Calculated properties

Bi₄As₃ [R-3m, No. 166], substitutional Sb on the Bi site (Sb_Bi) (3-fold site), 1 in 16 by HSE (remark: doubtful: the cells may differ in a second way, such as a distortion that only some of them made, so their differences needn't come from the stated change) => density of states within about 0.4 eV of the Fermi energy 0.334 states/eV per atom
Rh7In3 [C2/m] by GGA-PBEsol (remark: without LO-TO splitting) => top zone-centre optical mode 229 1/cm
Pd3Ag [Pm-3m], (111) surface, 11.3 Å film by rVV10 (remark: doubtful) => density of states within about 0.2 eV of the Fermi energy 1.200 states/eV per atom
Pt2Cu3Al2 [R3m], (11-20) surface, 5.5 Å film by BEEF-vdW => density of states within about 0.2 eV of the Fermi energy 0.403 states/eV per atom
NdNi₂GeSb [P4/nmm, No. 129] by SevenNet-l3i5 (machine-learned potential) => cell volume per atom 18.4 Å^3/atom
cesium dibromoiodate(I) [R-3m, No. 166] by vdW-DF3-opt1 => elastic Debye temperature θD 123.4 K
Hf₃SiO₈ [P-43m, No. 215], neutral O vacancy (V_O) (3-fold site), 48-atom cell by HSE => calculated largest energy gap near the Fermi level 3.178 eV, calculated gap between the highest occupied and lowest unoccupied levels 2.706 eV
BaPtP₂ [P2/m, No. 10], neutral P vacancy (V_P), 32-atom cell by optPBE-vdW => density of states within about 0.4 eV of the Fermi energy 0.193 states/eV per atom
LaYbSe₃ [Cmcm, No. 63] by r²SCAN => shear modulus (VRH average) 32.86 GPa, Young's modulus (Voigt–Reuss–Hill average) 84.95 GPa, Poisson's ratio νH in the Hill approximation 0.293, speed of sound (longitudinal, polycrystalline) 4.063 km s⁻¹, transverse sound velocity vt of the polycrystalline aggregate 2.200 km s⁻¹, elastic Debye temperature θD 244.1 K
Zn₇Al [I4/mmm, No. 139], (100)-oriented surface, 5.8 Å film by HSE => calculated bandgap energy 0.00 eV
LiYbCu₂P₂ [P-3m1, No. 164], (10-10)-oriented surface, 13.6 Å film by GGA-PBEsol => density of states within about 0.2 eV of the Fermi energy 1.103 states/eV per atom
La6Sn2NO [Fm-3m], Al substituting for Sn, 1 in 8 by vdW-DF3-opt2 => density of states within about 0.4 eV of the Fermi energy 0.728 states/eV per atom
ilmenite-type nickel titanium oxide, substitutional As on the Ni site (As_Ni), 1 in 8 by GGA-PBEsol (remark: not the ground state) => net spin magnetisation per cell 13 μB, maximum local spin moment 1.454 μB
MgSc₃Ir₂ [P4/mmm, No. 123], (110)-oriented surface, 4.4 Å film by HSEsol+SOC => calculated bandgap energy 0.00 eV
Sr₂CuO₂Br [R-3m, No. 166] by GGA-PBEsol => cell volume per atom 21.7 Å^3/atom; vs experiment: volume = 22.21 Å³/atom (diffraction)
Hf₃Zr₄VN₈ [R-3m, No. 166], neutral vanadium-on-Zr antisite (site 2 of 2), 32-atom cell by HSE => net spin magnetisation per cell 6.641 μB, maximum local spin moment 2.212 μB
ordered Mg₀.₅Cd₀.₅Te [Pmc2₁, No. 26], (110)-oriented surface, 4.0 Å film by HSE12s => calculated direct band gap 3.134 eV
Sr₂Zn₂HgAl [P-6m2, No. 187] by GGA-PBEsol => formation energy -0.29 eV atom⁻¹
palladium ditelluride [Pa-3, No. 205], substitutional S on the Te site (S_Te), 1 in 16 by r²SCAN (remark: doubtful) => substitution energy E_sub 0.46 eV
radium telluride [Fm-3m, No. 225], (110)-oriented surface, 12.6 Å film by r²SCAN => valence band maximum below the vacuum level 3.91 eV
zirconium(IV) sulfide [R-3m, No. 166] by LDA => calculated bandgap energy 0.72 eV; vs experiment: ZrS2 (P-3m1): band gap = 1.68 eV (n-type)
SrAgVTe₃ [P2₁/m, No. 11], (100)-oriented surface, 7.6 Å film by PET-OMat-S (machine-learned potential) => surface energy σ 0.38 J m-2
ferrous dititanate [P-1, No. 2], substitutional S on the O site (S_O) (next to 2 Fe and 2 Ti), 1 in 20 by HSE => calculated gap between the highest occupied and lowest unoccupied levels 1.689 eV, net spin magnetisation per cell 0.000 μB, maximum local spin moment 3.553 μB
CsSrBiBr₆ [P312, No. 149] by r²SCAN => average electron effective mass 1.13 mₑ
eta-AuSn₄ [Ccce, No. 68], (010)-oriented surface, 5.9 Å film by GGA-PBEsol => surface energy σ 0.41 J m-2
SrCa₅O₆ [C2/m, No. 12] by vdW-DF-cx (remark: doubtful) => average electron effective mass 0.54 mₑ
Ga₃AlBAs₅ [Cm, No. 8], (010)-oriented surface, 7.7 Å film by sX-LDA => calculated bandgap energy 1.26 eV
orthorhombic MnCoGe by GGA-PBEsol => formation energy -0.22 eV atom⁻¹
TaNb₂W₃ [P4/mmm, No. 123], (101)-oriented surface, 12.2 Å film by r2SCAN+SOC => workfunction 3.78 eV
ZrCu₆Ga₆ [C2/m, No. 12] by HSE => density of states within about 0.4 eV of the Fermi energy 0.204 states/eV per atom
Sn₃Ge₄S₃Te₄ [Cm, No. 8] by LDA => calculated largest energy gap near the Fermi level 0.336 eV, calculated gap between the highest occupied and lowest unoccupied levels 0.336 eV
Co₃Ga₂ [P4/mmm, No. 123], (110)-oriented surface, 7.9 Å film by HSE03 (remark: doubtful: the cells may be in different spin or electronic states, so their differences needn't come from the stated change) => density of states within about 0.2 eV of the Fermi energy 0.248 states/eV per atom, spin polarization around the Fermi energy -1.93 %, maximum local spin moment 2.211 μB